At the PBEsol level, Ge3 Ru4 V1 in I4/mmm shows a formation energy of -0.31 eV per atom.
According to r2SCAN, Al1 Cu2 Ga1 Se4 in Aem2 (using the Cu2InAlSe4 cell parameters) has a mean distance to the closest neighbouring atom of 2.424 Å and a mean distance d_avg of the 4 nearest atoms from the Ga site of 2.490 Å.
According to AM05+SOC, Mn2Al in P-62m has a calculated band gap of 0.00 eV.
At the DD-RSH-CAM level, scheelite SrWO4 in I41/a (+3% uniaxial strain along [110], other dimensions held) shows a calculated band gap of 7.79 eV.
At the r2SCAN level, Cd1 Cr1 O10 Si4 in P4/ncc shows a me* of 0.54 m_e.
At the LDA level, PdPtSe2O6 in P-1 (-3% uniaxial strain along [001], other dimensions held) shows a directionally averaged hole effective mass (harmonic mean) of 1.949 m_e.
According to HSE06, Mn1 O4 Ti1 V1 in Cm (biaxial ε∥ = +1.6%, (010) plane) has a magnetic moment per atom of 0.41 μB per atom.
According to PBEsol, Rh2 Sn1 U2 in P4/mbm has a volume per atom of 19.8 Å³/atom.
According to PBEsol, Ba1 Ga1 Ni2 in P63/mmc has a K0 of 69 GPa.
At the r2SCAN level, F6 Hg1 K1 Li1 Rb1 in P4/nmm shows a formation energy of -2.37 eV per atom.
At the r2SCAN level, Hf3 N8 Si3 in R3 shows a density ρ of 7.482 g cm⁻³, a mean distance to the closest neighbouring atom of 1.795 Å, a cell parameter a of 9.184 Å, a cell parameter along the c axis of 6.671 Å and a mean distance d_avg of the 4 nearest atoms from the Hf site of 2.076 Å.
According to HSE06, BaCdCu2P2 in P-3m1 has a mean density of states in a window of roughly ±0.2 eV centred on EF of 0.036 states/eV per atom.
At the HSE06 level, Ag2ZrWO6 in R3 shows a density ρ of 6.980 g cm⁻³, a mean distance to the closest neighbouring atom of 2.029 Å, a cell parameter a of 5.426 Å, a cell parameter along the c axis of 16.43 Å and a mean distance d_avg of the 6 nearest atoms from the Zr site of 2.100 Å.
According to PBEsol+DMFT, Mg4NiPtS8 in C2/m (+1.6% uniaxial strain along [100], other dimensions held) has a largest screened d-shell local moment in the paramagnetic phase of 0.163 Bohr magnetons, a largest instantaneous d-shell moment m_inst of 1.138 Bohr magnetons and a quasiparticle mass enhancement factor m*/mb of 1.107.
At the HSE06+D3(BJ) level, Ag1 Br6 Cu1 Ir1 in R3 (biaxial ε∥ = +1.2%, (0001) plane) shows a calculated band gap of 0.00 eV.
According to HSE06, In5 La1 Li1 in P4/mmm has a formation energy of -0.41 eV per atom.
According to PBEsol, Ga2 Mn1 Rh3 in P-3m1 (UUDD spin arrangement) has a maximum atom-resolved spin moment of 3.574 Bohr magnetons and a mean density of states in a window of roughly ±0.4 eV centred on EF of 0.390 states/eV per atom.
At the PBEsol level, Al1 Fe1 Ru2 in Fm-3m (remark: not the ground state) shows a magnetic moment per atom of 0.75 μB per atom.
At the r2SCAN level, Zn3SnSi2O8 in C2/m shows an optical reflectance for 589 nm light of 12.64 %, a n at 589 nm of 2.104, an Im(ñ) at 589 nm of 0.000, a n at 193 nm of 1.899 and an Im(ñ) at 193 nm of 0.575.
According to SevenNet-l3i5 (machine-learned potential), B1 Cd2 F2 K1 O3 in R32 has a volume per atom of 21.1 Å³/atom.
At the RPA@r²SCAN level, Cu1 Zn5 in Cmmm shows a formation energy of -0.03 eV per atom.
According to HSE06, As1 Cu3 S4 in P-43m (biaxial ε∥ = +2%, (111) plane) has a calculated band gap of 0.00 eV. In experiments on unstrained As1 Cu3 S4 (Pmn21), the band gap is 1.28 eV (powder, diffuse reflectance absorption edge).
At the rev-vdW-DF2 level, Nb4Te7Se in Cm shows a mean density of states in a window of roughly ±0.4 eV centred on EF of 0.800 states/eV per atom.
At the PBEsol level, Ag3 Ba2 Ga4 Pd1 in P-4m2 shows a K0 of 62 GPa.
According to v2-sregTM, In1 Mn2 N1 in P63/mmc (remark: not the ground state) has a magnetic moment per atom of 0.97 μB per atom.
At the SevenNet-l3i5 (machine-learned potential) level, Cu2HgSiSeS2Te in Cm shows an isotropic shear modulus μ (Hill approximation) of 18.31 GPa, a Young's modulus E in the Hill approximation of 49.44 GPa, a Poisson's ratio (Hill) of 0.350, a longitudinal wave velocity of the polycrystalline aggregate of 3.736 km/s, a speed of sound (shear waves, polycrystal) of 1.793 km/s and a Debye temperature (elastic) of 211.6 K.
At the GFN1-xTB (tight binding) level, As1 B4 P3 in P3m1 shows a K0 of 161 GPa.
According to SevenNet-l3i5 (machine-learned potential), Cu2 Pt3 in R-3m has a volume per atom of 14.3 Å³/atom.
According to rev-vdW-DF2, Al1 In1 Pt1 in P4/nmm (under uniaxial strain of +0.75% in the [100] direction) has a calculated band gap of 0.00 eV.
According to LDA+U, F6 Ni1 Pd1 in R-3 (all spins aligned parallel) has a magnetic moment per atom of 0.25 μB per atom. In the lab, F6 Ni1 Pd1 (LiSbF6 type, R-3) shows a saturation moment per atom of 0.177 μB (4.2 K, magnetization vs 1/H).
According to r²SCAN+D3(BJ), ordered GaTe0.5Se0.5 in P-6m2 (remark: without LO-TO splitting) has a highest phonon wavenumber at q = 0 (without LO–TO splitting) of 301 cm^-1.
At the HSE06 level, As6 Mo1 Nb3 in Cm (at p = 6 GPa) shows a calculated band gap of 0.00 eV.